First-principles data

SiGe2N4 in P21/m, monoclinic was studied in HSE06@PBE, where its calculated band gap equals 4.11 eV.

Within rSCAN, HfPd2Te4Se2 in P3m1, trigonal ((0001) plane strained biaxially by +0.8%) is found to have a calculated band gap of 0.00 eV.

Hf3W3C5 in Cm (+1% biaxial strain in the (001) plane) was studied in PBEsol, where its calculated band gap equals 0.00 eV.

Within PBEsol, Rh3Cu in Pmmm, orthorhombic (cell parameters taken from Pt3Cu) is found to have a calculated band gap of 0.00 eV.

Within GW (G0W0@PBE), In3AlP2As2 in Cm (+2% biaxial strain in the (001) plane) is found to have a calculated band gap of 0.98 eV.

SnGeSi2O8 in Immm, orthorhombic was studied in HSE06, where its calculated band gap equals 4.42 eV.

WSSe in R3m, rhombohedral was studied in GW (G0W0@PBE), where its calculated band gap equals 1.15 eV. When WSSe (R3m) is measured, the optical gap is 1.84 eV (film, 1 layer, photoluminescence band centre).

BiAsO4 in Cmmm, orthorhombic (cell parameters taken from BiVO4) was studied in PBE, where its calculated band gap equals 0.00 eV.

cubic PbZrO3 in Pm-3m was studied in revPBE, where its calculated band gap equals 2.34 eV.

Within PBE0, Y2GaAlN4 in P2/m, monoclinic is found to have a calculated band gap of 2.90 eV.

SnSiO4 in P321, trigonal was studied in HSE06@PBE, where its calculated band gap equals 4.14 eV.

Within PBE0@PBE, InGaS3 in R-3, rhombohedral is found to have a calculated band gap of 1.70 eV. Experiment gives InGaS3 (P61) a band gap of 2.73 eV (imaging spectroscopic ellipsometry).

Within HSE06, CdCl2-type CoCl2 is found to have a calculated band gap of 4.17 eV. As measured, it has an optical gap of 3.35 eV (single crystal, charge-transfer absorption edge).

Within HSE06@PBE, γ-Si3N4 is found to have a calculated band gap of 4.76 eV. Experimentally, Si3N4 (Fd-3m) has a band gap of 5.05 eV (γ, spinel, direct).

Within PBE, hexagonal NiS (uniaxially strained by +1.5% along [1-100], zero transverse strain) is found to have a calculated band gap of 0.00 eV. Experimentally, unstrained NiS (hexagonal NiAs-type, low-temperature phase, P63/mmc) has a band gap of 0.15 eV (single crystal, optical reflectivity).

Within PBE, Sc3InN4 in I4/mmm, tetragonal is found to have a calculated band gap of 0.70 eV.

Within PBEsol+D3, 14H-SiC in P3m1, trigonal is found to have a calculated band gap of 1.74 eV. In experiments on SiC (4H, P63mc), the band gap is 3.2 eV (indirect).

Within r²SCAN+D3(BJ), Cd4SSeTe2 in P3m1, trigonal ((0001) plane strained biaxially by +1.5%) is found to have a calculated band gap of 0.66 eV.

In2GaP3 in Imm2, orthorhombic was studied in r²SCAN, where its calculated band gap equals 1.10 eV.

An atomically thin sheet of Sc2Se2Te (+3.6% equibiaxial in-plane strain) was studied in LDA, where its calculated band gap equals 1.24 eV.

Within GLLB-SC, Ge2SeTe in Cm, monoclinic ((010) plane strained biaxially by -1%) is found to have a calculated band gap of 0.74 eV.

Within HSE06@PBE, an atomically thin sheet of Ba3SnO4 (uniaxially strained by +2% along a shortest lattice vector, transverse dimensions unchanged) is found to have a calculated band gap of 1.31 eV.

Li2AgCl3 in Immm (+2.4% biaxial strain in the (100) plane, other dimensions held) was studied in HSE06, where its calculated band gap equals 4.14 eV.

marcasite-type RuP2 in Pnnm, orthorhombic was studied in r²SCAN, where its calculated band gap equals 0.63 eV. In experiments on RuP2 (Pnnm), the optical gap is 0.8 eV (single crystal, 298 K, contains 0.85 wt% Sn from flux, optical absorption edge).